Au-Cu compound Au₃Cu₄ (Imm2) | EAM (force field) (remark: doubtful: it relaxed to a cell whose proportions differ from the given one's by over 8%; without LO-TO splitting) | highest-frequency Γ mode without LO–TO splitting: 222 1/cm
titanium niobium silicide TiNbSi₂ (Pmmm) | PET-MAD-S 1.6 (machine-learned potential) (remark: without LO-TO splitting) | highest-frequency Γ mode without LO–TO splitting: 399 1/cm
ruthenium silicide RuSi₂ (Fm-3m), on the lattice of CoSi2 | DFT-PBE (remark: without LO-TO splitting) | highest-frequency Γ mode without LO–TO splitting: 383 1/cm
Ag-Al compound AgAl (P-6m2) | MACE-MPA-0 (machine-learned potential) (remark: without LO-TO splitting) | highest-frequency Γ mode without LO–TO splitting: 228 1/cm
1T-HfSe2 (P-3m1) | DFT (LDA) (remark: without LO-TO splitting) | highest-frequency Γ mode without LO–TO splitting: 220 1/cm
2H-GaSb, -1.2% uniaxial strain along [11-20] | SevenNet-l3i5 (machine-learned potential) (remark: without LO-TO splitting) | highest-frequency Γ mode without LO–TO splitting: 177 1/cm; vs lab value: GaSb (F-43m): highest zone-centre phonon 226 cm⁻¹ (by Raman scattering, on a bulk sample)
BP (P6₃mc), on the lattice of BAs | DFT-PBEsol (remark: without LO-TO splitting) | highest-frequency Γ mode without LO–TO splitting: 683 1/cm; vs lab value: unstrained BP (zinc blende, F-43m): highest zone-centre phonon 794 cm⁻¹ (300 K, Raman scattering)
ordered AlSb₀.₇₅P₀.₂₅ (P-43m), -2% biaxial strain in the (001) plane | DFT-PBEsol (remark: without LO-TO splitting) | highest-frequency Γ mode without LO–TO splitting: 376 1/cm